First-principles data

With r²SCAN+rVV10, we obtain for a nanosheet of ordered W0.5Mo0.5Se2 [Pmma] (2 layers) an electron affinity of 3.99 eV.
In experiments on RuB2 (Pmmn), a = 2.866 Å (powder XRD, on the paper's own axes). With DFT (r2SCAN), we obtain for orthorhombic RuB2 a lattice constant a of 2.870 Å, a lattice constant b of 4.646 Å and a lattice constant c of 4.040 Å.
Calculations on a (11-20)-oriented surface of WC-type NbN [P-6m2] (4.4 Å film) with DFT (r2SCAN) yield a surface energy of 3.22 J/m2.
With DFT-PBE, we obtain for Sn substituting for Sb (6-fold site) in GeSb4Te4 [P-3m1] (1 in 16) a substitution energy of -0.59 eV.
Calculations on ZrWSi [Ima2] with MACE-MPA-0 (machine-learned potential) yield a volume of 16.5 Å³/atom.
Calculations on a nanosheet of CrCoS2Br2 with DFT (r2SCAN) yield a magnetic moment of 0.50 μB/atom.
Calculations on a (100)-oriented surface of ordered Ge0.5Si0.5O2 [Cmmm] (6.1 Å film) with HSE06@PBE yield a computed smallest direct gap of 5.237 eV.
Measurements on CrP (Pnma) find a volume of 12.47 Å³/atom (diffraction). With PET-OMAD-S (machine-learned potential), we obtain for MnP-type CrP a volume of 11.7 Å³/atom.
With BLYP+U, we obtain for MgVPO6 [Cm] a hole mass (harmonic mean over directions) of 4.615 m_e and a highest zone-centre vibration of the computed cell of 1170 cm⁻¹.
With DFT-PBEsol, we obtain for neutral B_{i} in C15 YRh2 (24-atom cell) a largest shift of a host atom of 0.629 Å.
Calculations on a nanosheet of ZrSn2S6 with DFT-PBEsol yield an electron affinity of 5.68 eV.
Calculations on Ti4CN3 [R-3m] with DFT (r2SCAN) yield a density of states within about 0.4 eV of the Fermi level of 0.366 states/eV per atom.